First-principles data

Within SevenNet-l3i5 (machine-learned potential), A-type Ce2O3 is found to have a mean atomic volume of 15.4 Å³ per atom. Experimentally, Ce2O3 (P321) has a volume of 15.80 Å³/atom (diffraction).
Within DD-r2SCANH, monoclinic SeBr3 (space group Cm) (on the lattice of TeBr3) is found to have a calculated lowest direct bandgap of 3.092 eV.
monoclinic GaIn2P2As (space group Cm) was studied in PBEsol, where its transverse sound velocity vt of the polycrystalline aggregate equals 2.663 km s⁻¹ and its Debye characteristic temperature from elastic data equals 304.7 K.
Within HSE06, orthorhombic CdMgTe2 (space group Amm2) (+3% uniaxial strain along [010]) is found to have a length of lattice vector a of 4.653 Å, a unit cell dimension b of 9.602 Å, a c-axis length of 12.78 Å, a volumetric mass density of 4.559 g/cc, a mean NN distance of 2.819 Å and a shortest Te–X distance (X in the first shell) of 2.801 Å.
Within SevenNet-0 (machine-learned potential), tetragonal InPtCoMg (space group P4/mmm) is found to have a mean atomic volume of 15.7 Å³ per atom.
FeRuAg2O8 (space group I-4) was studied in PBEsol, where its formation energy equals -0.56 eV atom⁻¹.
Within PBEsol, monoclinic Al2SrBaF10 (space group C2) is found to have an electron band mass of 0.54 m₀.
tetragonal Ni8B3C (space group P422) was studied in HISS, where its near-Fermi-level density of states (DOS, window half-width ≈ 0.4 eV) equals 0.326 states/eV per atom.
tetragonal Ga5CoY (space group P4/mmm) was studied in PBEsol, where its formation energy equals -0.52 eV atom⁻¹.
Within PBEsol, trigonal In4Cu6AgAu (space group P3m1) (remark: doubtful: two programs disagree under PBEsol) is found to have a refractive index n (λ = 193 nm) of 1.022.
Ge4SSe3 (space group Pm) (+1% uniaxial strain along [010]) was studied in GW (G0W0 from PBE), where its calculated lowest direct bandgap equals 1.342 eV.
Within r2SCAN, B2 PbSe is found to have a length of lattice vector a of 3.767 Å, a volumetric mass density of 8.887 g/cc and a mean NN distance of 3.263 Å. Experimentally, PbSe (Fm-3m) has a density of 8.1 g/cm³ (300 K).
monoclinic InScY2N4 (space group C2) was studied in evGW0@r2SCAN, where its calculated E_gap equals 1.63 eV.
EuZnIn (space group Imm2) was studied in SevenNet-0 (machine-learned potential), where its mean atomic volume equals 25.6 Å³ per atom.
rhombohedral LiNaGeTeO6 (space group R3) (-1% biaxial strain in the (0001) plane) was studied in evGW0@r2SCAN, where its calculated lowest direct bandgap equals 6.990 eV.
tetragonal Ge2Sn2STe3 (space group P4mm) was studied in HSE06, where its strong-absorption edge at α = 10 × 10⁴ cm⁻¹ equals 0.983 eV, its reflectivity R(λ = 589 nm) equals 66.49 %, its refractive index n (λ = 589 nm) equals 4.535, its refractive index n (λ = 193 nm) equals 1.161 and its extinction coefficient at 193 nm equals 1.923.
YbPd2Pt (space group P4/mmm) (-0.8% biaxial strain in the (001) plane) was studied in HSE06, where its calculated E_gap equals 0.00 eV.
Within r2SCAN, orthorhombic Ga2Fe (space group Fddd) is found to have an electron band mass of 4.50 m₀.
rhombohedral AgHg2RhMg4 (space group R-3m) was studied in r2SCAN, where its volumetric mass density equals 8.204 g/cc, its mean NN distance equals 2.782 Å, its length of lattice vector a equals 4.658 Å, its c-axis length equals 22.92 Å and its average distance from the Hg site to its 14 nearest neighbors equals 3.046 Å.
Within r2SCAN+D3(BJ), orthorhombic V2WTaSe8 (space group Imm2) (spins ferromagnetic) is found to have a length of lattice vector a of 3.361 Å, a unit cell dimension b of 25.39 Å, a c-axis length of 5.825 Å, a volumetric mass density of 7.339 g/cc and a mean NN distance of 2.519 Å.
Within MGGAC, rhombohedral Ce2SeH4 (space group R-3m) is found to have a near-Fermi-level density of states (DOS, window half-width ≈ 0.2 eV) of 1.670 states/eV per atom, a degree of spin polarisation around EF of 100 % and a maximum local spin moment of 0.967 μB.
antiperovskite SnSr3O (space group Pm-3m) was studied in r2SCAN, where its incompressibility equals 49 GPa.
Within PBEsol, tetragonal CoW2Ta2 (space group I4/mmm) (on the lattice of Ta2W2Ru) is found to have a C13 of 151.8 GPa, a C33 of 286.9 GPa, a C44 of 89.04 GPa, a maximum local spin moment of 1.311 μB, an isotropic Poisson ratio (VRH) of 0.326 and a longitudinal sound velocity vl (polycrystalline) of 4.483 km s⁻¹.
orthorhombic Cr2AlTiN4 (space group Pmm2) (at 4.5 GPa) was studied in PBEsol, where its near-Fermi-level density of states (DOS, window half-width ≈ 0.2 eV) equals 0.436 states/eV per atom, its degree of spin polarisation around EF equals 38.45 % and its maximum local spin moment equals 2.369 μB.